DFT results

Formula  Space group  System  Method  Average volume per atom [Å^3/atom]  experiment
LaHfNO2  Pmma  at 6 GPa  r2SCAN  13.6  -
ZrTaNbN3  Imm2  -0.5% uniaxial strain along [100]  PET-OMat-S (machine-learned potential)  11.3  -
Pb2TiRuO6  I4/m  -  MACE-MPA-0 (machine-learned potential)  12.7  -
L10 NiFe  -  at 9 GPa  PBEsol  10.3  NiFe (P4/mmm) at ambient pressure: volume 11.49 Å³/atom (diffraction)
KGdSn2O6  P4/mmm  -  MACE-MPA-0 (machine-learned potential)  13.5  -
Heusler Ni2FeSi  Fm-3m  -  r2SCAN  11.0  -
4H-SiC  -  -3.6% biaxial strain parallel to (0001)  GFN1-xTB (tight binding)  10.7  unstrained SiC (R3m): volume 10.33 Å³/atom (diffraction)
Ba2ZrSnO6  Fm-3m  -1.5% uniaxial strain along [111]  PBE  14.7  -